DFT results

We ran PBEsol+SOC on intermetallic Fe3Zn (space group R-3m) and found that its near-Fermi-level density of states (DOS, window half-width ≈ 0.4 eV) is 0.958 states/eV per atom, its largest local magnetic moment (spin contribution) is 2.459 μB and its max. abs. orbital moment on a single atom is 0.057 μB. We ran PBEsol on intermetallic ScTiMn4 (space group F-43m) and found that its lowest optical phonon frequency at Γ (imaginary shown as negative) is 171.3 cm⁻¹. When barium iridium hydride (Ba2IrH5) (space group I4mm) is calculated with PBEsol, the formation enthalpy is -0.60 eV atom⁻¹. We ran PBEsol on Ca2MgPAs (space group Cmc2_1) and found that its direction-averaged optical dielectric constant is 8.764 and its isotropically averaged refractive index n(λ → ∞) is 2.961. We ran PBEsol+SOC on intermetallic Sc2CoRu2Ir (space group C2/m) and found that its near-Fermi-level density of states (DOS, window half-width ≈ 0.4 eV) is 1.021 states/eV per atom, its largest local magnetic moment (spin contribution) is 0.717 μB and its max. abs. orbital moment on a single atom is 0.069 μB. We ran DD-PBE0 on double perovskite Sr2AlTaO6 (space group Fm-3m) (at 4 GPa) and found that its calculated direct band gap is 5.774 eV. We ran PET-OMat-S (machine-learned potential) on CaRh2GaSi (space group I4mm) and found that its formation enthalpy is -0.85 eV atom⁻¹. We ran r2SCAN on Al3AsSb2 (space group P3m1) and found that its me* is 0.13 m0. We ran PBEsol+SOC on osmium aluminum silicide (Os4Al3Si) (space group P4/mmm) and found that its near-Fermi-level density of states (DOS, window half-width ≈ 0.2 eV) is 0.538 states/eV per atom. We ran PBEsol on intermetallic BaMgAl3 (space group I-4m2) (remark: without LO-TO splitting) and found that its ω_max(Γ) is 322 cm⁻¹. When delafossite CuAlO2 (space group R-3m) (+1.6% uniaxial strain along [11-20]) is calculated with AM05, the strain energy is 2.163 meV per atom and the uniaxial normal stress (compression negative) is 4.314 GPa. We ran PBEsol on BaZrIr (space group P4/nmm) and found that its B0 is 51 GPa. As measured, Ca3BN3 (P4/mmm) has a volume of 14.78 Å³/atom (diffraction). We ran LDA on Ca3BN3 (space group P4/mmm) and found that its atomic volume is 13.9 Å³ per atom. We ran r2SCAN on gold silver chloride (AuAgCl6) (space group R-3) and found that its formation enthalpy is -0.34 eV atom⁻¹. We ran PBEsol on SrNiZnGe2 (space group I4mm) and found that its C33 is 121.4 GPa, its C44 is 36.96 GPa, its directionally averaged bare plasma frequency is 5.115 eV, its free-carrier plasma energy in the ab plane is 5.468 eV, its c-axis Drude plasma frequency is 4.323 eV and its direction-averaged ρλ is 12.45 10⁻¹⁶ Ω m². When GeSi3 (space group P-4m2) (+3% shear strain between [100] and [001]) is calculated with GFN1-xTB (tight binding) (remark: doubtful: the gap is so narrow that the bands may be crossed or inverted), the calculated direct band gap is 0.346 eV. When CuSiSO2 (space group Pmc2_1) is calculated with HSE06+D3(BJ) (remark: doubtful: the cell and its end members may not have kept one structure), the E_mix (ref. CuSiO3 and CuSiS3, both Pmma) is 77.51 meV per atom. We ran PBEsol+DMFT on strontium ruthenium germanide (SrRu2Ge2) (space group I4/mmm) and found that its calculated bandgap is 0.00 eV. When hexagonal Mn3Ge (space group P6_3/mmc) is calculated with HISS (remark: doubtful; without LO-TO splitting), the ω_max(Γ) is 232 cm⁻¹. When In2Ga3P2As3 (space group Imm2) (-2% biaxial strain in the (001) plane) is calculated with PET-MAD-S 1.6 (machine-learned potential), the atomic volume is 23.4 Å³ per atom. We ran PBEsol on SrZn2P2 (space group P-3m1) and found that its mh* (harmonic average over directions) is 0.208 m0. When AlGeO3 (space group P-31m) is calculated with LDA, the atomic volume is 11.3 Å³ per atom. When hafnium niobium nitride (HfNbN2) (space group P-6m2) (1 + 1 superlattice) is calculated with PET-OMat-S (machine-learned potential), the formation enthalpy is -1.42 eV atom⁻¹. When RbTlCuAuI4 (space group C2) (-0.5% uniaxial strain along [100]) is calculated with rev-vdW-DF2, the strain energy is 0.053 meV per atom and the uniaxial normal stress (compression negative) is -0.126 GPa.